fluorite SrF2, (1 1 0) face, 12.0 Å film by HSE06@PBE → theoretical smallest direct gap 7.533 eV
baddeleyite-type TiO2, (0 0 1) face, 5.0 Å film by PBE → ionization potential 7.42 eV [experiment: TiO2 (P42/mnm): ionisation energy 7.57 eV (single crystal, (001) face, UPS work function plus XPS valence-band edge)]
Ge1 Ni1 Pd1 Si1 in Pmn21, Ga substitutional on Ge, 1 in 8 by PBEsol → substitution energy -0.27 eV
In1 Sb3 Te6, 2D sheet by r²SCAN (remark: doubtful) → ionization potential 4.93 eV
Ni4 Zn1 Zr1 in F-43m, Ti substitutional on Zr, 1 in 4 by PBEsol → lattice constant a 6.653 Å, mean distance from the doped site to its 16 nearest neighbours 2.754 Å, change in volume per atom -1.427 %
N1 Ru1 Ta1 in P4/nmm, (1 0 0) face, 4.5 Å film by PBE → density of states within about 0.2 eV of the Fermi level 0.951 states/eV per atom
Ge1 Hf1 O4 in Cmmm, (1 0 0) face, 13.2 Å film by r²SCAN → ionization potential 8.21 eV
Al4 As1 P1 Sb2 in Cm by MACE-MPA-0 (machine-learned potential) → lowest optical phonon at the zone centre (negative if imaginary) 65.47 cm⁻¹
In3 La1 in Pm-3m, (1 1 1) face, 8.1 Å film by PBE (remark: doubtful: it includes the strain energy of another functional's geometry) → surface energy 0.74 J/m²
Re1 S3 Se1 Sn1 in P3m1, W substitutional on Sn, 1 in 4 by PBE+D3(BJ) → substitution energy -0.98 eV
Mo4S5Se3 in P3m1, Bi substituting for S (site 5 of 5), 1 in 15 by r2SCANh (remark: doubtful: the moment doesn't fit the electron count, so bands are partly filled on this k-mesh) → theoretical widest gap near the Fermi level 0.566 eV, theoretical gap between filled and empty levels 0.000 eV, net spin moment of the cell 0.778 μB, largest spin moment on one atom 0.122 μB
GeSiO4 in P321 by HSE06 → theoretical band gap 5.88 eV
Hg1 Te1 in F-43m by PET-OMat-S (machine-learned potential) → shear modulus (Hill average) 17.60 GPa, Young's modulus (Hill average) 45.36 GPa, elastic constant C11 50.36 GPa, elastic constant C12 28.53 GPa, elastic constant C44 24.24 GPa, Poisson's ratio (Hill average) 0.289 [experiment: shear modulus 14.7 GPa, Young's modulus 39.4 GPa (290 K, Hill average from single-crystal stiffnesses), C11 54.8 GPa (zincblende, 290 K), C12 36.6 GPa (cubic), C44 20.4 GPa (single crystal, 290 K), Poisson's ratio 0.35 (290 K, Hill average from single-crystal stiffnesses)]
Co2 Pd1 in P63/mmc, (10-10) face, 10.9 Å film by PBE → surface energy 1.85 J/m²
ordered Ga0.5Al0.5N in P3m1, (11-20) face, 4.7 Å film by PBE (remark: doubtful: it includes the strain energy of another functional's geometry) → surface energy 2.08 J/m²
As1 P1 Sn1 Zn1 in Cc, (0 1 0) face, 12.2 Å film by HSE06@PBE → ionization potential 5.38 eV
Na1 Sn2 in Fmmm, (1 0 0) face, 11.6 Å film by LDA (remark: doubtful: it includes the strain energy of another functional's geometry) → surface energy 0.38 J/m²
Be3ZnO4 in Amm2 by SevenNet-0 (machine-learned potential) → shear modulus (Hill average) 78.96 GPa, Young's modulus (Hill average) 204.6 GPa
Al1 B1 N1 P1 in Cm, (0 1 0) face, 4.6 Å film by PBE (remark: doubtful: it includes the strain energy of another functional's geometry) → surface energy 0.87 J/m²
Al1 As5 Ga2 In2 in R3m, neutral In-on-As antisite (next to 1 Al and 3 In), 40-atom cell by PBE+D3(BJ) (remark: doubtful) → net spin moment of the cell 0.000 μB
Pb2SnI6 in P3m1, Bi substituting for Pb (site 2 of 2), 1 in 8 by vdW-DF-C09 (remark: doubtful: it includes the strain energy of another functional's geometry) → substitution energy 1.93 eV
ordered AlP0.25Sb0.75 in Amm2 by PET-OMAD-S (machine-learned potential) → volume 26.7 Å³ per atom
SiO2 in Pna21, (010) surface, 10.6 Å film by HSE06@PBE → theoretical smallest direct gap 5.655 eV [experiment: bulk SiO2 (P42/mnm): optical gap 8.75 eV (single crystal, 290 K, optical absorption threshold)]
Ag1 Al3, (11-20) slab, about 10 Å thick by r²SCAN → work function 4.16 eV